Simulation summary

compound, symmetry, system, theory, remark, result, experimental value
NbTa₂C₃, P3̄m1, cell parameters taken from HfTa₂C₃, PBEsol, -, "density of states within about 0.2 eV of the Fermi energy 0.332 states/eV per atom; isotropically averaged Drude plasma energy 7.363 eV; ħω_p,ab 7.393 eV; ħω_p,c 7.301 eV; direction-averaged ρλ 7.565 10⁻¹⁶ Ω m²; bulk resistivity × MFP, c direction 7.787 10⁻¹⁶ Ω m²", -
VSc, Pm3̄m, -, PBE, not the ground state, density of states within about 0.2 eV of the Fermi energy 1.182 states/eV per atom; Fermi velocity averaged over the Fermi surface 2.668 10⁵ m/s; spin polarization near the Fermi level 15.62 %; largest on-site spin moment 2.124 Bohr magnetons, -
rhombohedral sodium azide, -, at 6 GPa, LDA, -, computed bandgap energy 3.58 eV, -
half-Heusler TiNiSb, -, -, WC, -, computed bandgap energy 0.00 eV, -
Zr2HfN3, P-3m1, on the lattice of Zr2TiN3, PBEsol, -, bulk resistivity at room temperature 9.3 μΩ cm, -
MgZnO₂, R3̄m, uniaxial strain ∥ [11̄00]: -0.8%, PBEsol, -, lowest zone-centre optic mode frequency (negative when imaginary) 158.9 1/cm, -
zinc blende boron phosphide, -, shear strain of +1.12% between the [110] and [001] directions, revPBE, -, "computed direct gap Eg,dir 3.280 eV", "BP (F-43m): smallest direct gap 4.25 eV (film, photo- and electroreflectance)"
sphalerite (zinc sulfide), -, (001) plane strained biaxially by -1%, PBE, -, strain energy 1.145 meV per atom; average of the two in-plane principal stresses (tension taken as positive) -0.897 GPa, -
Al₂PAs, P3m1, -, PBE, doubtful, electron band mass 0.33 mₑ, -
GeSiC₂, P4̄m2, (100) plane strained biaxially by -2%, PBE, -, volume per atom 11.1 Å3/atom, -
WMoCSi, P3m1, -, PET-MAD-S 1.6 (machine-learned potential), -, lowest zone-centre optic mode frequency (negative when imaginary) 160.8 1/cm, -
hexagonal yttrium oxysulfide, P3̄m1, -, PBEsol, -, Voigt–Reuss–Hill shear modulus 69.80 GPa; Young's modulus (Voigt–Reuss–Hill average) 177.1 GPa; C11 215.2 GPa; C12 95.18 GPa; C13 80.04 GPa, -
Li3Sb, Fm-3m, -1.6% uniaxial strain along [110], PBEsol, -, density 3.504 g/cm^3; mean nearest-neighbour distance 2.791 Å; shortest center-to-vertex distance in the Sb coordination polyhedron 2.790 Å; distance from antimony to the furthest atom in its first coordination sphere 2.810 Å; mean transverse strain ε_trans 0.322 %, "unstrained Li3Sb (β, Fm-3m): density 3.34 g/cm³ (X-ray density)"
AlB2-type titanium diboride, P6/mmm, at 3 GPa, r2SCAN, -, "density of states within about 0.2 eV of the Fermi energy 0.128 states/eV per atom; isotropically averaged Drude plasma energy 3.732 eV; ħω_p,ab 3.827 eV; ħω_p,c 3.534 eV; direction-averaged ρλ 22.60 10⁻¹⁶ Ω m²; product of resistivity and electron mean free path in the ab plane 20.73 10⁻¹⁶ Ω m²", -
AuZn₂, Fm3̄m, -, PBE+D3, -, volume per atom 18.1 Å3/atom, -
CaZn₂Sb₂, P3̄m1, -, PBEsol, -, volume per atom 24.8 Å3/atom, volume 25.50 Å³/atom (diffraction)
γ-TiAl, P4/mmm, -, LDA, -, density of states within about 0.2 eV of the Fermi energy 0.892 states/eV per atom; Fermi velocity averaged over the Fermi surface 3.739 10⁵ m/s, -
Sr₃Ga₃SiGe₂H₃, R3, -, PBEsol, -, S-wave velocity of the polycrystalline material 2.985 km s⁻¹; θD from the mean sound velocity 370.7 K, -
CoCuGa₂, Fm3̄m, -, PBEsol, -, density 8.922 g/cm^3; mean nearest-neighbour distance 2.511 Å; cell parameter a 5.799 Å; mean distance d_avg of the 8 nearest atoms from the Ga site 2.511 Å, -
perovskite-type YRh₃B, -, -, PBEsol, -, enthalpy of formation -0.78 eV/atom, -
tr3-calcium disilicide, -, at 1 GPa, PBEsol, -, cell parameter a 3.792 Å; unit cell dimension c 15.58 Å; density 2.471 g/cm^3; mean nearest-neighbour distance 2.611 Å; shortest center-to-vertex distance in the Ca coordination polyhedron 3.041 Å; distance from calcium to the furthest atom in its first coordination sphere 3.083 Å, "CaSi2 (3-layer polytype, R-3m) at ambient pressure: a = 3.825, c = 15.882 Å (powder X-ray diffraction); CaSi2 (C12, R-3m) at ambient pressure: density 2.5 g/cm³"
rock-salt RbF, Fm-3m, -, PBEsol, -, density 3.935 g/cm^3; mean nearest-neighbour distance 2.804 Å; cell parameter a 5.608 Å; mean distance d_avg of the 6 nearest atoms from the F site 2.804 Å, "density 3.843 g/cm³ (rock salt, 300 K, X-ray density), a = 5.64 Å (298 K)"
rock-salt AgCl, Fm-3m, -, PBE+D3(BJ), -, volume per atom 21.1 Å3/atom, volume 21.33 Å³/atom (diffraction)
B19 MoIr, Pmma, -, r2SCAN, -, volume per atom 14.7 Å3/atom, volume 14.64 Å³/atom (diffraction)